Calculated properties

Within r²SCANh, claudetite (diarsenic trioxide) is found to have a unit cell dimension a of 4.575 angstrom, a b-axis length of 13.198 angstrom, a unit-cell edge length c of 6.815 angstrom and an angle between the a and c axes of 127.75 deg. Measurements on As2O3 (P21/c) find a = 4.546, b = 13.001 Å (X-ray diffraction, on the paper's own axes).
Ti2InC MAX phase was studied in vdW-DF2, where its unit cell dimension a equals 3.211 angstrom and its unit-cell edge length c equals 14.411 angstrom. Experimentally, it has a = 3.133, c = 14.1 Å (211 MAX phase, hexagonal, powder, 300 K, synchrotron XRD).
perovskite KCoF3 in Pm-3m was studied in r²SCANh, where its unit cell dimension a equals 4.048 angstrom. As measured, KCoF3 (Pm-3m) has a = 4.069 Å (perovskite).
cubic cesium lead trichloride in Pm-3m, No. 221 was studied in PBE+D3, where its unit cell dimension a equals 5.668 angstrom. When it is measured, a = 5.605 Å (cubic).